Calculated properties

At the r2SCAN with spin–orbit coupling level, Cs₂Pb(SeO₃)₂ (space group R3̄m) shows a r2SCAN gap with SOC of 3.21 eV.
According to r2SCAN with spin–orbit coupling, C₁₈H₁₆N₂S₂ (space group P2₁/c) has a r2SCAN gap with SOC of 3.42 eV.
At the r2SCAN with spin–orbit coupling level, Cs₄H₂ClF (space group Imma) shows a r2SCAN gap with SOC of 3.63 eV.
At the r2SCAN with spin–orbit coupling level, K2HfBr6 (space group P21/c) shows a r2SCAN gap with SOC of 3.57 eV.
At the r2SCAN with spin–orbit coupling level, C6H8Br2Cl4N4Pd (space group C2/c) shows a r2SCAN gap with SOC of 1.99 eV.
According to r2SCAN with spin–orbit coupling, KTlAg₂Br₆ (space group R3) has a r2SCAN gap with SOC of 0.54 eV.
According to r2SCAN with spin–orbit coupling, PbO (space group P2₁2₁2₁) has a r2SCAN gap with SOC of 2.11 eV. In the lab, PbO (tetragonal alpha-PbO (litharge), P4/nmm) shows a band gap of 1.8 eV (single crystal, reflectivity).
According to r2SCAN with spin–orbit coupling, Ca₄PS₂Cl (space group I4/mmm) has a r2SCAN gap with SOC of 1.79 eV.
At the r2SCAN with spin–orbit coupling level, SrCaCdF₆ (space group P3̄1c) shows a r2SCAN gap with SOC of 5.77 eV.
At the r2SCAN with spin–orbit coupling level, SrGe(PO4)2 (space group C2/c) shows a r2SCAN gap with SOC of 5.30 eV.
At the r2SCAN with spin–orbit coupling level, La₃BeScS₇ (space group P6₃) shows a r2SCAN gap with SOC of 1.30 eV.
At the r2SCAN with spin–orbit coupling level, PdF₂ (space group P2₁/c) shows a r2SCAN gap with SOC of 0.84 eV.